Computed values

CsNaZn2P2 [P4mm] by PET-OMat-S (machine-learned potential) (remark: without LO-TO splitting) → highest optical phonon frequency at Γ 285 cm⁻¹
Hf2SnS4Se2 [P-3m1], +3.6% shear strain between [0001] and [1-100] by rVV10 (remark: without LO-TO splitting) → highest optical phonon frequency at Γ 308 cm⁻¹
Ca2ZnAl [Cmcm] by PBEsol (remark: without LO-TO splitting) → highest optical phonon frequency at Γ 308 cm⁻¹
BaMgZrSe4 [P4/nbm], +0.8% biaxial strain in the (001) plane by r2SCAN (remark: without LO-TO splitting) → highest optical phonon frequency at Γ 338 cm⁻¹
LiMg2AlO4 [I-42m] by r2SCAN (remark: without LO-TO splitting) → highest optical phonon frequency at Γ 709 cm⁻¹
Ru4Zn2AlGe [P4/mmm] by PBEsol (remark: without LO-TO splitting) → highest optical phonon frequency at Γ 319 cm⁻¹
CdHgSTe [Cm], +1.2% shear strain between [010] and [001] by r2SCAN (remark: without LO-TO splitting) → highest optical phonon frequency at Γ 272 cm⁻¹
chalcopyrite copper gallium telluride by PET-OMat-S+D3(BJ) (machine-learned potential) (remark: without LO-TO splitting) → highest optical phonon frequency at Γ 209 cm⁻¹
LaFe2P2 [I4/mmm], at 6 GPa by HSE06 (remark: without LO-TO splitting) → highest optical phonon frequency at Γ 439 cm⁻¹
baddeleyite-type hafnium oxide, at 2 GPa by r2SCAN (remark: without LO-TO splitting) → highest optical phonon frequency at Γ 788 cm⁻¹ [lab value: HfO2 (P21/c) at ambient pressure: highest zone-centre phonon = 773 cm⁻¹ (Raman scattering)]
Cd2Zn2S3Se [R3m] by PET-OMat-S+D3(BJ) (machine-learned potential) (remark: without LO-TO splitting) → highest optical phonon frequency at Γ 327 cm⁻¹
GaAl2P3 [I-4m2] by r2SCAN (remark: without LO-TO splitting) → highest optical phonon frequency at Γ 460 cm⁻¹
ScFBrI [R3m] by BEEF-vdW (remark: without LO-TO splitting) → highest optical phonon frequency at Γ 310 cm⁻¹
In5NP4 [R3m], +3% uniaxial strain along [0001], other dimensions held by SevenNet-0 (machine-learned potential) (remark: without LO-TO splitting) → highest optical phonon frequency at Γ 429 cm⁻¹
Cu5Pb [R32] by HSE06 (remark: without LO-TO splitting) → highest optical phonon frequency at Γ 193 cm⁻¹
TaRu2Pt [I-4m2] by MACE-MPA-0 (machine-learned potential) (remark: without LO-TO splitting) → highest optical phonon frequency at Γ 185 cm⁻¹